DFT results

MnPt3O8 in No. 166, ultrathin sheet, 1L | GAM (remark: not the ground state) | largest atomic spin magnetic moment 3.185 μB
Mg2SiO4 in Cmc21, H substituting for O (site 1 of 4), 1 in 24 | AM05 | total spin magnetic moment of the cell 0.999 μB | largest atomic spin magnetic moment 0.121 μB
YPd8Ga4 in C2/m, neutral Pd vacancy (14-fold site), 26-atom cell | r²SCAN | avg. 1NN radial relaxation around the defect (+ outward, − inward) -0.003 Å | maximum host-atom displacement Δr_max 0.080 Å
Mg2CdHgTe4 in No. 38 | r²SCAN | a-axis length 4.622 Å | b-axis lattice constant 9.237 Å | c 12.95 Å
Pb7SeTe6 in No. 139, neutral Pb antisite on the Te site (PbTe) (site 2 of 3), relative to the pure elements, supercell of 28 atoms | r²SCAN (remark: doubtful) | formation energy E_f 1.83 eV
Ca6PdAu5(010) surface in No. 65, film 7.5 angstroms in thickness | r2SCAN+SOC | electron work function 2.98 eV
LaCN2F(100) surface in No. 63, film 7.7 angstroms in thickness | PET-MAD-S 1.6 (machine-learned potential) | surface formation energy 0.65 J m-2
Y4Ni2SiGe3 in No. 8 | PBEsol | mean interatomic distance between silicon and its 2 nearest neighbouring atoms 2.461 Å | mean interatomic distance between germanium and its 2 nearest neighbouring atoms 2.429 Å
Ca2SnO4 in No. 55, Nb-for-Sn substitution (NbSn), substitution level 1/4 | PBEsol (remark: doubtful) | total spin magnetic moment of the cell 0.500 μB
CoNi3Pt4 in No. 139 | EAM (force field) | VRH shear modulus G 58.86 GPa | aggregate Young's modulus Y (VRH) 162.1 GPa | maximum zone-centre vibrational frequency of the computational cell 246.6 1/cm | enthalpy of mixing ΔH_mix from the P4/mmm end members CoPt and NiPt 0.746 meV atom⁻¹ | Hill-averaged Poisson ratio 0.377 | longitudinal wave speed c_L in a polycrystal 4.230 km s⁻¹
HfV2WN2 in P4mm | MS0 | near-Fermi-level density of states (DOS, window half-width ≈ 0.4 eV) 0.520 states/eV per atom
Cu2HfSe3 in No. 11, neutral Cu antisite on the Hf site (CuHf), 24-atom simulation cell | LDA (remark: doubtful) | total spin magnetic moment of the cell 0.001 μB | largest atomic spin magnetic moment 0.000 μB
LaY2In6 in No. 191, neutral Y vacancy defect (VY), relative to the pure elements, supercell of 27 atoms | mBEEF (remark: doubtful: it includes the strain energy of another functional's geometry) | formation energy E_f 2.38 eV
Pt10CuAg in No. 8 | TM | calculated band-gap energy 0.00 eV
V7Co6, (10-11) slab, film thickness ~8 Å | BEEF-vdW (remark: doubtful: the cells may be in different spin or electronic states, so their differences needn't come from the stated change) | electron work function 4.58 eV
La2RuZn4 in P4/nmm, (100) surface, 7.1 Å film | PBEsol | electron work function 3.78 eV
Cd4ZnS3Se2 in No. 8, neutral Se vacancy defect (VSe) (next to 4 Cd), relative to the pure elements, supercell of 30 atoms | MACE-MPA-0 (machine-learned potential) | formation energy E_f 2.45 eV
LiAg3Ru2O6 in No. 12 | r²SCAN | a-axis length 5.170 Å | b-axis lattice constant 8.966 Å | c 6.567 Å [expt.: a = 5.226, b = 9.036, c = 6.527 Å (295 K, powder XRD, on the paper's own axes)]
SrV3O8 in C2/m, (110) surface, 14.0 Å film | PBEsol | near-Fermi-level density of states (DOS, window half-width ≈ 0.2 eV) 0.295 states/eV per atom | spin polarization near the Fermi level 97.11 % | largest atomic spin magnetic moment 0.545 μB
Ta2WCo9 in P4/mmm | r²SCAN | a-axis length 3.586 Å | c 10.76 Å
SrMgCu10 in No. 47 | r²SCAN | near-Fermi-level density of states (DOS, window half-width ≈ 0.4 eV) 0.336 states/eV per atom
Ba3Pd7In2 in No. 12, Pb-for-In substitution (PbIn), substitution level 1/6 | SCAN+rVV10 | near-Fermi-level density of states (DOS, window half-width ≈ 0.4 eV) 0.404 states/eV per atom
TiAl2(100) surface in No. 59, film 6.2 angstroms in thickness | r²SCAN | calculated band-gap energy 0.00 eV
Fr2TlAlF6 in No. 225, Ge-for-Al substitution (GeAl), with 14.3% germanium | RS-DDH | calculated largest energy gap near the Fermi level 3.639 eV | calculated occupied-unoccupied gap 3.190 eV | total spin magnetic moment of the cell 1 μB | largest atomic spin magnetic moment 0.403 μB